| crystal | symmetry | system | method | remark | net magnetization [μB per atom] | measured |
|---|---|---|---|---|---|---|
| Rh3Cr | Pm-3m | - | PBEsol+SOC | - | 0.28 | - |
| IrBaGeO6 | P312 | +2% isotropic strain within the (0001) plane | PBEsol | - | 0.19 | - |
| LiLa2FeO6 | R-3 | +1.5% uniaxial strain along [0001] | PBEsol | not the ground state | 0.30 | - |
| Co2Ni3 | C2/c | - | BEEF-vdW | - | 1.05 | - |
| CoMnGe | P6_3/mmc | - | r²SCAN | - | 1.45 | saturation moment per atom = 0.9267 μB (hexagonal Ni2In-type, literature measurement) |
| Ag6Rh | I4/mmm | - | HSE06 | - | 0.12 | - |
| TiCo3Ni2 | Amm2 | on the lattice of FeCo3Ni2 | r²SCAN | - | 0.86 | - |
| GaMnGe | P4/nmm | +1% isotropic strain within the (001) plane | r²SCAN | - | 0.86 | unstrained GaMnGe (Cu2Sb type, P4/nmm): saturation moment per atom = 0.553 μB |
| MgVCo4Ga2 | P4/mmm | on the lattice of MgVRh4Ga2 | PBEsol | - | 0.16 | - |
| FePdSrAs2 | F222 | +0.8% uniaxial deformation along [001] | r²SCAN | - | 0.00 | - |
| Ru3PdCo4 | P-6m2 | - | PBEsol+SOC | not the ground state | 0.74 | - |
| TaVW2S8 | Imm2 | - | PBEsol | - | 0.08 | - |
| AgNiRhIr | Cmm2 | - | BLYP | - | 0.29 | - |
| MnInMgCl6 | P312 | - | MS-B86bl | - | 0.46 | - |
| Np2Te5 | P42/nmc | +1.5% uniaxial strain along [110] | r2SCAN+SOC | - | 0.90 | - |
| TiIn2CoO6 | R3 | +2.25% isotropic strain within the (0001) plane | HSE06 | - | 0.30 | - |
| FeCa2O3Br | P4/nmm | - | r²SCAN | not the ground state | 0.67 | - |
| FeRu2LaO6 | R3 | -1.2% isotropic strain within the (0001) plane | HSE06 | doubtful | 0.30 | - |
| TiTe5 | Cmmm | - | PBEsol | - | 0.15 | - |
| NiMn5 | P6_3/mmc | - | BLYP | - | 0.72 | - |
| Al4NiCo2Ru | P4/mmm | +2.4% (100) biaxial strain, out-of-plane dimension fixed | PBEsol | - | 0.00 | - |
| Al3AgCo3 | I4mm | - | r²SCAN | - | 0.64 | - |
| PtPd3CoRu5 | Pmm2 | in the Fe5CoPd3Pt lattice | PBEsol | - | 0.14 | - |
| L10 FeNi | - | - | PBEsol | - | 1.58 | Fe0.5Ni0.5 (alloy, Fm-3m): saturation moment per atom = 1.69 μB (experimental value quoted from Swartzendruber et al.) |